r2SCAN predicts that Ti$_{2}$MoAu (P4/mmm) has a lowest optical phonon at the zone centre (negative if imaginary) of 117.3 cm⁻¹.
HSE06 gives beta1-Cu$_{3}$Al (+2% biaxial strain parallel to (111)) a density of states within about 0.2 eV of the Fermi level of 0.223 states/eV per atom, a mean Fermi velocity of 14.29 10⁵ m/s, an energy relative to the unstrained cell of 7.367 meV/atom and a mean in-plane stress, positive in tension of 4.980 GPa.
PET-OMAD-S (machine-learned potential) predicts that B11 TiCu (+1.2% biaxial strain parallel to (100)) has an energy relative to the unstrained cell of 1.960 meV/atom and a mean in-plane stress, positive in tension of 1.797 GPa.
MACE-MPA-0 (machine-learned potential) predicts that Be$_{2}$Hg$_{2}$ZnS$_{5}$ (I$\bar{4}$m2) has a formation energy of -0.57 eV/atom.
PET-OMat-S+D3(BJ) (machine-learned potential) gives Ta$_{3}$VO$_{10}$ (P1) a transverse speed of sound in a polycrystal of 3.052 km/s and an elastic Debye temperature of 445.2 K.
WC gives Lu$_{2}$GaTe (R$\bar{3}$m) a formation energy of -0.84 eV/atom.
PET-MAD-S 1.6 (machine-learned potential) gives 1T-PdSe$_{2}$ (remark: without LO-TO splitting) a highest zone-center phonon of 227 cm-1. Experiment gives PdSe2 (orthorhombic puckered pentagonal layered, Pbca) a highest zone-centre phonon of 271.5 cm⁻¹ (300 K, Raman).
HSE06+D3(BJ) gives WMoSe$_{2}$S$_{2}$ (P1) a formation energy of -0.88 eV/atom.
r2SCAN gives Ag$_{3}$PdNi (P2/m) (remark: doubtful; without LO-TO splitting) a highest zone-center phonon of 225 cm-1.
r2SCAN gives Y$_{2}$ScAg$_{3}$ (P4/mmm) (keeping the Y$_{2}$ScCu$_{3}$ lattice) a resistivity times mean free path, ρλ (along c) of 12.88 10⁻¹⁶ Ω m².
SOGGA predicts that Sr2CaSe3 (P-3m1) has an elastic Debye temperature of 284.9 K.
vdW-DF3-opt2 gives Nb10CoRh (C2/m) (remark: doubtful: it includes the strain energy of another functional's geometry) an energy of mixing from Nb5Rh and Nb5Co in the Cmmm structure of 3.350 meV/atom.
PET-OMat-S (machine-learned potential) predicts that Al$_{5}$N$_{2}$P$_{3}$ (Imm2) has a formation energy of -0.76 eV/atom.
HSE06 gives La$_{2}$MoWN$_{6}$ (Pm) (remark: doubtful: the cell and its end members may not have kept one structure) an energy of mixing from LaWN3 and LaMoN3 in the Pmc21 structure of 4.050 meV/atom.
HSE06 gives Ta$_{3}$TiN$_{2}$ (P3m1) (remark: doubtful: it includes the strain energy of another functional's geometry) a formation energy of -1.08 eV/atom.
HSE06 gives Ca$_{2}$LuWO$_{6}$ (C2/m) (keeping the Sr$_{2}$LuWO$_{6}$ lattice) (remark: doubtful: the cells may be in different spin or electronic states, so their differences needn't come from the stated change) a density of states within about 0.2 eV of the Fermi level of 0.268 states/eV per atom.